compound  space group  case  functional  computed energy gap [eV]  measured
UGeSe  P4/nmm  -  GGA-PBE  0.00  -
Ga3ScP4  P-43m, #215  -  HSE  2.19  -
HgMgSiTe4  I-4, #82  without spin polarization  r²SCAN  1.08  -
defect chalcopyrite Al2CdS4  -  -  HSEsol  3.92  band gap 4.2 eV (tetragonal, approximate)
TcReBa2O6  Fm-3m, #225  -  HSE  1.85  -
BaReO4Br  Pmn21  -  HSE  3.83  -
Pd7Gd3P4  C2/m, #12  -  r²SCAN  0.00  -
Ni4Nb9Ge  I4/mcm, #140  -  r²SCAN  0.00  -
Bi2O2Se  P-3m1  -  r2SCAN+rVV10  1.65  -
Fe2TlS2  I4/mmm, #139  -  r²SCAN  0.00  -
Fe(OH)2F  Cc  -  r²SCAN  1.94  -
monoclinic NbFeO4  P2/c, #13  -  GGA-PBE  0.88  optical gap 2.04 eV (monoclinic, powder, diffuse reflectance)
FeCoO3  R3c, #161  -  GGA-PBE  0.36  -
SnPbO3  P-31c, #163  -  r²SCAN  3.55  SnPbO3 (Fd-3m): band gap 2.8 eV (powder, UV-vis diffuse reflectance)
cubic FeVSb  -  -  HSE  0.00  -
Ga3Co2Eu  Cmcm, #63  -  GGA-PBE  0.00  -
TiMn3Te4  P-3m1, #164  -  r²SCAN  0.27  -
SnTl2Se5  I4/mcm, #140  -  HSE  1.03  -
Ba2ZnS3  Pnma  -  r2SCANh  2.95  band gap 3.18 eV (powder, optical absorption spectrum)
LaB4N5  P2_1, #4  -  r²SCAN  2.75  -
BiSI  P3m1  -  rev-vdW-DF2  1.77  BiSI (Pnma): band gap 1.5 eV (powder, room-temperature diffuse reflectance)
LiBO2  Pna2_1, #33  start: r²SCAN  GW (G0W0 from r2SCAN)  11.60  LiBO2 (P21/c): optical gap 7.56 eV (vacuum-UV transmission cutoff)
CsPbCl3  I4/mcm  -  HSE  2.93  -
ScHS2  Cmc21  -  HSE  2.17  -
Au2MgGd  I4/mmm, #139  -  r2SCAN+rVV10  0.00  -
LiNaSiF6  P321, #150  -  HSE  10.30  -
Ti2ThBaO6  Pmc2_1, #26  -  r2SCAN+U  1.23  -
defect chalcopyrite Ga2CdTe4  I-4, #82  -  HSE  1.85  -
BiAgCs2Cl6  P-3m1, #164  -  HSE  4.23  BiAgCs2Cl6 (cubic double perovskite, Fm-3m): band gap 2.77 eV (powder, optical absorption)
NbBi2  C2/m  -  r²SCAN  0.00  -
BaPdO2  Cmcm  -  r2SCANh  2.00  -
IrSn2KS6  P-31m, #162  -  r²SCAN  2.09  -